First-principles data

Crystal, Symmetry, System, experiment, Theory, Remark, Result
W₂Al intermetallic, "P3̄m1, no. 164", -, -, r2SCAN+rVV10, -, atomic volume 15.3 Å³ per atom
K₃H₂F, "I4/mmm, no. 139", -, -, vdW-DF, without LO-TO splitting, highest-frequency Γ mode without LO–TO splitting 742 1/cm
YOF, "F4̄3m, no. 216", fixed LaOF cell, unstrained YOF (R-3m): band gap 7.2 eV (powder), B1WC, -, computed minimum direct energy gap 6.430 eV
Ti4Fe, I4/m, +0.8% biaxial strain in the (001) plane, -, r²SCAN, without LO-TO splitting, highest-frequency Γ mode without LO–TO splitting 279 1/cm
NaNCO, R3m, -, -, PBEsol, without LO-TO splitting, highest-frequency Γ mode without LO–TO splitting 2268 1/cm
Nb₂Ni₃RhAl₆ intermetallic, "I4mm, no. 107", 10 GPa, -, r²SCAN, -, atomic volume 12.9 Å³ per atom
TaRhAuMn intermetallic, "I4̄m2, no. 119", -, -, PBEsol+DMFT, -, computed band gap 0.00 eV
lanthanum aluminum silicide (LaAlSi₂), "P3̄m1, no. 164", -, -, RPA@r2SCAN, -, formation energy from the elements -0.51 eV/atom
La2PbSnO6, R-3, -, -, M06-SX, -, computed band gap 3.59 eV
calcium copper silicide (Ca₂CuSi), "Fm3̄m, no. 225", -, -, PET-OMAD-S (machine-learned potential), -, compression modulus 49 GPa
ZrNi₆Al intermetallic, "P4/mmm, no. 123", 16 GPa, -, r2SCAN+SOC, -, N(E) within ~0.2 eV of EF 0.649 states/eV per atom
CdBe4S2Se3, Imm2, +3% uniaxial strain along [010], -, r²SCAN, -, strain energy per atom 5.774 meV atom⁻¹; uniaxial stress (tension positive) 3.354 GPa
lanthanum scandium aluminum nitride (LaSc₂Al₃N₆), "P3m1, no. 156", -, -, PET-OMAD-S (machine-learned potential), -, compression modulus 198 GPa
SnGe₂Si₂, "Imm2, no. 44", -, -, LDA, -, atomic volume 22.9 Å³ per atom
gold aluminum sulfide (AuAlS₂), "R3̄m, no. 166", -, -, rev-vdW-DF2, without LO-TO splitting, highest-frequency Γ mode without LO–TO splitting 460 1/cm
IrPS, P213, -, -, HSE06, -, atomic volume 14.9 Å³ per atom